According to r²SCAN, rhombohedral LaYO2 (No. 166) has a shear modulus G of 42.6 GPa, a Young's modulus E of 112 GPa, a Poisson's ratio of 0.31, a volumetric mass density of 5.15 g/cm^3, a bulk modulus under hydrostatic loading of 97.1 GPa and a universal elastic anisotropy index of 0.55.
At the r²SCAN level, cubic Ag4InBi (No. 216) shows a shear modulus G of 19.8 GPa, a Young's modulus E of 54.6 GPa, a Poisson's ratio of 0.38, a volumetric mass density of 10 g/cm^3, a bulk modulus under hydrostatic loading of 76.6 GPa and a universal elastic anisotropy index of 0.65.
At the r²SCAN+rVV10 level, Rb2SnAs2 (Ibam) shows a shear modulus G of 7.2 GPa, a Young's modulus E of 19.3 GPa, a Poisson's ratio of 0.35, a volumetric mass density of 4.07 g/cm^3, a bulk modulus under hydrostatic loading of 21.1 GPa and a universal elastic anisotropy index of 5.1.
According to r²SCAN, tetragonal ThRh2Ge2 (No. 139) has a shear modulus G of 74.5 GPa, a Young's modulus E of 193 GPa, a Poisson's ratio of 0.30, a volumetric mass density of 10.7 g/cm^3, a bulk modulus under hydrostatic loading of 159 GPa and a universal elastic anisotropy index of 0.36.
According to r²SCAN, orthorhombic CaIrPt (No. 74) has a shear modulus G of 77.6 GPa, a Young's modulus E of 202 GPa, a Poisson's ratio of 0.30, a volumetric mass density of 13 g/cm^3, a bulk modulus under hydrostatic loading of 166 GPa and a universal elastic anisotropy index of 0.32.
At the r²SCAN+U level, rhombohedral AgNi2AsO6 (No. 146) shows a shear modulus G of 74.7 GPa, a Young's modulus E of 197 GPa, a Poisson's ratio of 0.32, a volumetric mass density of 6.36 g/cm^3, a bulk modulus under hydrostatic loading of 179 GPa and a universal elastic anisotropy index of 0.10.
At the r²SCAN+rVV10 level, monoclinic Ge2SiAs3 (No. 12) shows a shear modulus G of 23.9 GPa, a Young's modulus E of 57.9 GPa, a Poisson's ratio of 0.21, a volumetric mass density of 4.71 g/cm^3, a bulk modulus under hydrostatic loading of 22.6 GPa and a universal elastic anisotropy index of 4.4.
According to r²SCAN+rVV10, rhombohedral HgInAsSe (No. 160) has a shear modulus G of 20.6 GPa, a Young's modulus E of 55.0 GPa, a Poisson's ratio of 0.34, a volumetric mass density of 6.83 g/cm^3, a bulk modulus under hydrostatic loading of 56.0 GPa and a universal elastic anisotropy index of 1.0.
According to r²SCAN, orthorhombic CaC2 (No. 71) has a shear modulus G of 19.6 GPa, a Young's modulus E of 53.3 GPa, a Poisson's ratio of 0.36, a volumetric mass density of 2.17 g/cm^3, a bulk modulus under hydrostatic loading of 61.2 GPa and a universal elastic anisotropy index of 8.9. Measurements on CaC2 (CaC2-I, tetragonal, I4/mmm) find a bulk modulus of 62 GPa (powder, in situ high-pressure XRD). Measurements on CaC2 (I4/mmm) find a density of 2.22 g/cm³ (specific gravity).
According to r²SCAN+U, monoclinic CaMnF5 (No. 15) has a shear modulus G of 25.8 GPa, a Young's modulus E of 69.3 GPa, a Poisson's ratio of 0.34, a volumetric mass density of 3.11 g/cm^3, a bulk modulus under hydrostatic loading of 73.4 GPa and a universal elastic anisotropy index of 5.8.
At the r²SCAN level, tetragonal La2ZrZn (No. 99) shows a shear modulus G of 28.1 GPa, a Young's modulus E of 66.2 GPa, a Poisson's ratio of 0.18, a volumetric mass density of 6.64 g/cm^3, a bulk modulus under hydrostatic loading of 34.0 GPa and a universal elastic anisotropy index of 0.61.
At the r²SCAN+U level, monoclinic SmFeGe2O7 (No. 14) shows a shear modulus G of 58.2 GPa, a Young's modulus E of 153 GPa, a Poisson's ratio of 0.32, a volumetric mass density of 5.64 g/cm^3, a bulk modulus under hydrostatic loading of 139 GPa and a universal elastic anisotropy index of 0.74.